Compound	Symmetry	System	measured	Theory	Remark	Result
CsTlCl2	P-3m1	-	-	PBE	-	volume per atom 39 A^3/atom
fluorite-type PtGa2	Fm-3m	-	volume 17.21 Å³/atom (diffraction)	PBE	-	volume per atom 18 A^3/atom
hexagonal AlBP2	P-6m2	-	-	r2SCAN	doubtful: the cell's symmetry or starting geometry may have kept it from a lower structure	density of electronic states g(E) within roughly 0.4 eV on either side of the Fermi level 0.289 states/eV per atom
trigonal Ga4S3Se	P3m1	ε_biax = +1.6% in the (0001) plane, all other strains zero	-	HSE06@PBE	-	calculated band gap 1.8 eV
tetragonal Bi2BrIO2	P4mm	-	-	PBE+D3	-	incompressibility 39 GPa
monoclinic Si	C2/m	-	Si (diamond, Fd-3m): smallest direct gap 3.35 eV (0 K, at zone centre)	r2SCAN	-	calculated lowest direct bandgap 0.717 eV
FeMg3S8	R-3	-	-	PBEsol	-	calculated band gap 0.2 eV
CsCl-type BrCs	Pm-3m	-	-	r2SCAN	-	effective mass of electrons 0.32 m_0
BaAg2S2	P-3m1	-	-	LDA	-	incompressibility 76 GPa
hexagonal CuLaPb	P6_3/mmc	-	-	LAK	doubtful	density of electronic states g(E) within roughly 0.2 eV on either side of the Fermi level 0.200 states/eV per atom
WC-type NV	-	-	-	PW91	-	mean carrier speed at the Fermi energy 2.510 10⁵ m/s
orthorhombic Nb2Pd3Te8	Pbam	-	-	PBEsol	-	calculated band gap 0.0 eV
rock-salt SnTe	Fm-3m	-	formation enthalpy -60.7 kJ/mol (298 K)	PBEsol	-	ΔEf -0.3 eV/atom
monoclinic AgS	C2/c	-2.4% (001) biaxial strain	-	LAK	-	density of electronic states g(E) within roughly 0.2 eV on either side of the Fermi level 0.363 states/eV per atom; mean carrier speed at the Fermi energy 5.724 10⁵ m/s
tetragonal AsIn5P4	I-4	-	-	PBEsol	-	incompressibility 65 GPa
rock-salt CV	-	-	volume 9.14 Å³/atom (diffraction)	PET-OMAD-S (machine-learned potential)	-	volume per atom 9 A^3/atom